PBEsol predicts that Ga$_2$Al$_2$SiO$_8$ (C2/m, No. 12) ([100] axis strained uniaxially by +1.6%) has a theoretical electronic band gap of 3.26 eV.
r2SCAN gives GaBSb$_2$ (P-4m2, No. 115) a G$_{Hill}$ of 49.99 GPa, a modulus of elasticity (Hill average) of 121.9 GPa, an elastic constant C$_{11}$ of 142.4 GPa, an elastic constant C$_{12}$ of 24.46 GPa, an elastic constant C$_{13}$ of 45.97 GPa and an elastic constant C$_{33}$ of 133.5 GPa.
PBE gives ZrSi$_3$Ge$_4$ (P3m1, No. 156) a formation energy per atom of 0.16 eV/atom.
PBE predicts that Al$_2$Y$_5$N$_7$ (R-3m, No. 166) (cell parameters taken from Sc$_5$Al$_2$N$_7$) has a DOS within ~0.4 eV of E$_F$ of 0.061 states/eV per atom.
GFN1-xTB (tight binding) predicts that SiGe (P-6m2, No. 187) (+0.8% (10-10) biaxial strain) has an energy difference ΔE with respect to the unstrained lattice of 1.389 meV per atom and a mean in-plane stress σ$_∥$ (positive = tensile) of 1.192 GPa.
PBE predicts that Ag2TiWS6 (R3) (on the lattice of Ag2HfWS6) has a theoretical min. direct gap of 0.748 eV.
PBEsol predicts that Ti$_3$HfO$_8$ (P2, No. 3) ([001] axis strained uniaxially by +1%) has a length of lattice vector a of 4.617 angstrom, a lattice parameter b of 5.542 angstrom, a c-axis length of 5.010 angstrom, a density ρ of 5.831 g/cm^3, a mean nearest-neighbor separation of 1.894 angstrom and a smallest first-neighbour distance of oxygen of 1.862 angstrom.
r2SCAN gives NbTiO$_4$ (P-4m2, No. 115) a net spin moment of 0.17 μ_B/atom.
PET-OMAD-S (machine-learned potential) gives TiSi (Cmmm, No. 65) (applied [010]–[001] shear of +1.12%) an energy difference ΔE with respect to the unstrained lattice of 0.205 meV per atom and a shear stress component of 0.330 GPa.
PBEsol predicts that Sn$_2$CoAu (Pmma, No. 51) has a theoretical electronic band gap of 0.00 eV.
WC gives β′-AgZn (Pm-3m) a DOS within ~0.2 eV of E$_F$ of 0.242 states/eV per atom and an average electron speed at the Fermi level of 14.12 10⁵ m/s.
PET-OMAD-S (machine-learned potential) gives Li4BN2Cl (P4/mmm) a cell volume per atom of 16.8 Å3/atom.
r²SCAN+rVV10 predicts that Ta$_2$Se$_5$ (Cmmm, No. 65) (remark: doubtful: it includes the strain energy of another functional's geometry) has a formation energy per atom of -0.44 eV/atom.
PBEsol predicts that Ru$_2$ScNaO$_6$ (I-42m, No. 121) has a formation energy per atom of -1.65 eV/atom.
PBE predicts that In$_2$AsSb (P3m1, No. 156) has an elastic constant C$_{44}$ of 17.41 GPa.
r2SCAN gives Cd$_3$Mg$_2$Te$_5$ (R3m, No. 160) ([0001] axis strained uniaxially by -1%) a theoretical min. direct gap of 1.676 eV. Experiment gives Cd0.6Mg0.4Te (alloy, F-43m) a band gap of 2.35 eV (film, 5 K).
PBEsol gives Ga$_2$Li (P6/mmm, No. 191) a theoretical electronic band gap of 0.00 eV.
PBE gives SnSi7 (R3m) (+1% biaxial strain in the (0001) plane) an energy difference ΔE with respect to the unstrained lattice of 2.249 meV per atom and a mean in-plane stress σ$_∥$ (positive = tensile) of 1.688 GPa.
PBE+rVV10L predicts that PtSn$_3$S$_8$ (P-3m1, No. 164) (remark: doubtful: it includes the strain energy of another functional's geometry) has a formation energy per atom of -0.45 eV/atom.
PBEsol gives La4ZnAs4O (P-43m) (+3% biaxial strain in the (001) plane) a density ρ of 6.116 g/cm^3, a mean nearest-neighbor separation of 2.440 angstrom, a smallest first-neighbour distance of lanthanum of 2.400 angstrom, a maximum distance from La to its first-shell neighbors of 2.400 angstrom and a lattice strain perpendicular to the (001) planes of -1.961 %.
PET-MAD-S 1.6 (machine-learned potential) gives In$_2$Ga$_4$N$_3$Sb$_3$ (Cm, No. 8) a formation energy per atom of 0.02 eV/atom.
HSE06@PBE gives rhombohedral perovskite AlBiO$_3$ (-2.25% (0001) biaxial strain) a theoretical electronic band gap of 4.00 eV.
PBE predicts that InAlN$_2$ (P4/nmm, No. 129) has a cell volume per atom of 11.0 Å3/atom.
PBEsol gives rock-salt CsBr (Fm-3m) a length of lattice vector a of 7.201 angstrom, a density ρ of 3.786 g/cm^3, a mean nearest-neighbor separation of 3.600 angstrom and a d$_{min}$(Cs–any atom) of 3.600 angstrom. Measurements on CsBr (Fm-3m) find a = 7.23 Å (β, rock-salt). Measurements on CsBr (Pm-3m) find a density of 4.44 g/cm³ (Tl-activated scintillator).
PBEsol gives ZnCdP$_4$ (F222, No. 22) (cell parameters taken from CdZnAs$_4$) a theoretical min. direct gap of 0.886 eV.
PBE predicts that NbZr$_3$C$_4$ (R-3m, No. 166) (uniaxially strained by +2.4% along [1-100], zero transverse strain) has a mean nearest-neighbor separation of 2.321 angstrom, a smallest first-neighbour distance of carbon of 2.282 angstrom and a maximum distance from C to its first-shell neighbors of 2.386 angstrom.
PBEsol gives Al$_2$ScN$_3$ (P6$_3$mc, No. 186) a density ρ of 3.349 g/cm^3, a mean nearest-neighbor separation of 1.922 angstrom, a length of lattice vector a of 3.235 angstrom, a c-axis length of 15.42 angstrom and a mean Sc-site bond distance (CN = 4) of 2.037 angstrom.
PBE gives MoWSe$_2$Te$_2$ (P2$_1$/m, No. 11) (+1.6% (001) biaxial strain, out-of-plane dimension fixed) a theoretical electronic band gap of 0.00 eV.
SCAN gives FeNbS4 (P-6m2) a net spin moment of 0.45 μ_B/atom.
revPBE gives Mn$_4$MgO$_8$ (F-43m, No. 216) a DOS within ~0.4 eV of E$_F$ of 0.383 states/eV per atom, a near-E$_F$ spin polarization of -79.12 % and a largest local magnetic moment (spin contribution) of 2.150 μB.
PBE predicts that IrV$_2$B$_2$ (Pnnm, No. 58) has a length of lattice vector a of 7.174 angstrom, a lattice parameter b of 9.260 angstrom and a c-axis length of 3.098 angstrom.
PET-MAD-S 1.6 (machine-learned potential) gives Ge$_3$CdS$_2$Te$_2$ (P4/mmm, No. 123) (remark: without LO-TO splitting) a highest Γ-point phonon frequency of 203 cm-1.